Calculated properties

## cadmium tin arsenide in P-4m2
DFT (PBE) results
remark: doubtful: it includes the strain energy of another functional's geometry
total-energy difference E − E_I-42d: 23.46 meV per atom

## rutile-type tungsten dioxide
PET-OMAD-S (machine-learned potential) results
V/N: 11.0 Å3/atom
lab value: WO2 (P21/c): volume 11.09 Å³/atom (diffraction)

## WRuO4 in Cmmm, -2.4% biaxial strain in the (001) plane
DFT (PBEsol) results
density of states within about 0.2 eV of the Fermi energy: 0.616 states/eV per atom

## Ga10NiPr3 in Pmmm
DFT (PBE) results
unit-cell edge length a: 4.287 Å
unit cell dimension b: 4.304 Å
unit-cell parameter c: 15.40 Å

## ordered Ti0.5Zr0.5N in P-6m2
DFT (PBEsol) results
ΔEf: -1.83 eV atom⁻¹

## NiCo2Fe in Cmmm, (001)-plane biaxial strain: -0.5%
DFT (PBE) results
unit-cell edge length a: 4.970 Å
unit cell dimension b: 7.101 Å
unit-cell parameter c: 2.498 Å
mass per unit volume: 8.755 g/cm³
average distance from each atom to its closest neighbor: 2.485 Å
shortest Fe–neighbor distance in the first coordination shell: 2.485 Å

## AgAuCu2 in Pmm2, (001)-plane biaxial strain: +1%
DFT (PBE) results
strain energy: 1.785 meV per atom
average in-plane normal stress (+ tensile, − compressive): 1.753 GPa

## CsCl-type rubidium chloride, (110)-plane biaxial strain: +0.5%
GLLB-SC results
me*: 0.41 m_e
lab value: unstrained RbCl (phase not stated): electron mass 1.03 m_e (polaron mass, at 5 K or lower, cyclotron resonance)